Dy2Tl5In intermetallic (space group P4/mmm) was studied in r2SCAN meta-GGA, where its D_calc equals 11.68 g cm⁻³, its formation energy with respect to competing phases equals -1 meV/atom and its total density of states (TDOS) at E_F equals 0.45 per eV per atom.
Within r2SCAN meta-GGA, SbOCl (space group P4/nmm) is found to have an average volume per atom of 18 Å3/atom. When SbOCl (P21/c) is measured, the volume is 22.66 Å³/atom (diffraction).
Within r2SCAN+rVV10, CsHBr2 (space group Immm) is found to have a magnetic moment of 0.0 Bohr magnetons per atom.
Within r2SCAN+D4, CuC4N3 (space group Pmn2_1) is found to have a D_calc of 2.16 g cm⁻³ and a formation energy with respect to competing phases of 483 meV/atom.
In3AsSe3 (space group Pmm2) was studied in r2SCAN+rVV10, averaged at 300 K, where its ⟨m_h*⟩ equals 0.90 m0.
NaBe4P3 (sodium beryllium phosphide) (space group R-3m) was studied in r2SCAN+rVV10, where its formation energy equals -0.4 eV atom⁻¹.
Within r2SCAN meta-GGA, Rb2Na4Zn2O5 (rubidium sodium zinc oxide) (space group C2/m) is found to have a D_calc of 3.58 g cm⁻³, a formation energy with respect to competing phases of 98 meV/atom and a cohesive energy E_c of 3.14 eV atom⁻¹.
Within r2SCAN+rVV10, KAsF6 (space group P3m1) is found to have a computed direct band gap of 6.69 eV.
LiBeP (lithium beryllium phosphide) (space group P4/nmm) was studied in r2SCAN meta-GGA, where its Fröhlich electron–LO-phonon coupling constant α for the conduction band equals 0.64, its E_b of the large electron polaron equals 34.5 meV, its hole Fröhlich coupling constant α equals 0.79, its hole Fröhlich polaron binding energy E_pol equals 42.9 meV, its mode-averaged longitudinal polar-optical phonon energy equals 54 meV and its ε_∞ (polaron model input) equals 7.49.
Within phonons alone in r2SCAN, at 300 K, SrPd2Ge2 (strontium palladium germanide) (space group I4/mmm) is found to have a r2SCAN electron mean free path at 300 K of 4.3 nm.
LiInI (lithium indium iodide) (space group Cmcm) (wavelength: 610, thickness: 10) was studied in r2SCAN+rVV10, where its lowest plasma energy ħω_p over all polarisations equals 0.06 eV, its transparency bandwidth above the lowest plasmon energy equals 1.05 eV, its reflectance R at λ = 610 nm equals 46 %, its plasmonic quality factor −ε_1/ε_2 at 610 nm equals 0.09, its CIELAB L* equals 78 and its a* value equals -7.
Tl2Al2Sb2O7 (space group P-3m1) was studied in HSE06 hybrid DFT, where its computed direct band gap equals 4.23 eV, its D_calc equals 5.66 g cm⁻³ and its formation energy with respect to competing phases equals 12 meV/atom.
Within r2SCAN meta-GGA, LaNi3Pt2 intermetallic (space group Cmmm) is found to have a magnetic moment of 0.3 Bohr magnetons per atom.
RbMgH3 (rubidium magnesium hydride) (space group Pm-3m) was studied in r2SCAN's bands and phonons, by Fröhlich's formula, where its Fröhlich α (electron or hole, whichever is larger) with r2SCAN phonons equals 1.7.
Cs2Sr2BiAs (cesium strontium bismuth arsenide) (space group P4mm) was studied in a fit to the RPA's screening (on r2SCAN's bands), where its reciprocal screening length equals 1.07 Å⁻¹.
Within r2SCAN meta-GGA, LaAlGe (lanthanum aluminum germanide) (space group I4_1md) is found to have an average volume per atom of 24 Å3/atom. When it is measured, the volume is 23.23 Å³/atom (diffraction).
AuThTe5 (gold thorium telluride) (space group Cmcm) was studied in r2SCAN+rVV10, where its computed electronic band gap equals 0.0 eV.
Li2CuP (lithium copper phosphide) (space group P6_3/mmc) was studied in r2SCAN+rVV10, where its formation energy equals -0.6 eV atom⁻¹.
ReSi7 (space group P-43m) was studied in r2SCAN meta-GGA, where its D_calc equals 3.89 g cm⁻³, its formation energy with respect to competing phases equals 512 meV/atom, its cohesive energy E_c equals 4.66 eV atom⁻¹ and its total density of states (TDOS) at E_F equals 0.30 per eV per atom.
Within r2SCAN meta-GGA, Ni12Zn2P7 (nickel zinc phosphide) (space group R-3) is found to have a width of the spectral range with hyperbolic behavior of 0.00 eV, a metric chroma (C*) of 7, a CIELAB L* of 72, an a* value of 0.00, a b* color value (+ yellow, − blue) of 7 and a lowest plasma energy ħω_p over all polarisations of 4.18 eV.
KTaO2Cl2 (space group P4/mmm) was studied in r2SCAN meta-GGA, where its optical dielectric constant equals 3.76, its wavenumber of the softest optical phonon equals -115 cm^-1, its highest zone-centre vibrational frequency including the LO shift equals 782 cm^-1, its greatest of the three principal refractive indices equals 1.99 and its largest principal Born effective charge of Ta equals 9.89 e.
K2S2 (potassium sulfide) (space group P-62m) was studied in r2SCAN+rVV10, where its lowest optical phonon frequency ω_opt(Γ) equals 83 cm^-1 and its highest zone-centre vibrational frequency including the LO shift equals 483 cm^-1.
Within r2SCAN meta-GGA, Sr2ScVO6 (strontium scandium vanadium oxide) (space group C2/m) is found to have a magnetic moment of 0.0 Bohr magnetons per atom.
Within r2SCAN meta-GGA, Ge3SeS2 (space group P3m1) is found to have an average volume per atom of 22 Å3/atom.
Within an independent-particle absorption spectrum (r2SCAN+rVV10, shifted to HSE06's gap), ThTiBr8 (space group Cm) is found to have a Δn(589 nm) of 0.063, a real part of the complex refractive index at 589 nm of 2.10 and a computed absorption onset relative to the band gap of 0.26 eV.
Within r2SCAN meta-GGA, Hg2Cd intermetallic (space group I4/mmm) is found to have a D_calc of 11.92 g cm⁻³, a formation energy with respect to competing phases of 8 meV/atom, a cohesive energy E_c of 0.66 eV atom⁻¹ and a total density of states (TDOS) at E_F of 0.28 per eV per atom.
Cu4PS (space group P4/mmm) was studied in r2SCAN meta-GGA, where its D_calc equals 6.32 g cm⁻³, its formation energy with respect to competing phases equals 40 meV/atom, its cohesive energy E_c equals 3.79 eV atom⁻¹ and its total density of states (TDOS) at E_F equals 0.33 per eV per atom.
RbReO4 (space group I-42m) was studied in r2SCAN meta-GGA, where its magnetic moment equals 0.0 Bohr magnetons per atom.
Pb2Ta3S6 (lead tantalum sulfide) (space group P-3m1) was studied in vdW-DF-cx, where its average volume per atom equals 21 Å3/atom.
ZnGa2TiN4 (zinc gallium titanium nitride) (space group P-42m) (temperature: 300) was studied in Boltzmann equation in r2SCAN, where its average lattice thermal conductivity at 300 K from the Boltzmann transport equation with r2SCAN equals 61.56 W/(m K), its smallest principal value of the lattice thermal conductivity tensor at 300 K calculated with the r²SCAN functional equals 60.00 W/(m K), its max-to-min anisotropy ratio of the phonon thermal conductivity at 300 K from r²SCAN BTE calculations equals 1.08, its ⟨Γ/ω⟩ (phonon BTE, r2SCAN, 300 K) equals 0.4 % and its off-diagonal share of the lattice thermal conductivity at 300 K from r2SCAN Boltzmann transport equals 0.0 %.
Within DFT (PBEsol), Ti4AlGeC2 (space group P-6m2) is found to have a ρ_ph(300 K) along the most conductive axis of 14.62 uOhm cm, a ratio of the largest to the smallest principal resistivity of 1.86, a Ziman resistivity ρ_e-ph at T = 77 K of 1.44 uOhm cm, a temperature coefficient of the phonon-limited resistivity at 300 K of 0.44 % per K, an electron mean free time in the Drude model at 300 K of 22.1 fs and a plasma frequency (PBEsol) of 3.58 eV.
TiGe2SiO8 (space group C2) was studied in r2SCAN+rVV10, where its average volume per atom equals 15 Å3/atom.